DFT results

Task: estimate the DFT (r2SCAN) result for LiNi2Sn (Fm-3m, no. 225).
Answer: formation energy from the elements -0.2 eV atom⁻¹

Q: What does DFT-PBEsol give for dolomite-type SrB2SnO6 (R-3, no. 148)?
A: The mean atomic volume is 12 Å³ per atom.
Experimentally, SrB2SnO6 (R-3) has a volume of 11.82 Å³/atom (diffraction).

Task: estimate the DFT (LDA) result for marcasite-type CuSe2.
Answer: electronic DOS in a window of about ±0.2 eV centered on the Fermi energy 0.460 states/eV per atom

Task: estimate the DFT-PBEsol result for L12 TiPd3 (on the lattice of TiZn3).
Answer: avg. Fermi velocity vF 2.578 10⁵ m/s, direction-averaged Drude plasma frequency 2.651 eV and orientationally averaged ρλ figure of merit 31.51 10⁻¹⁶ Ω m²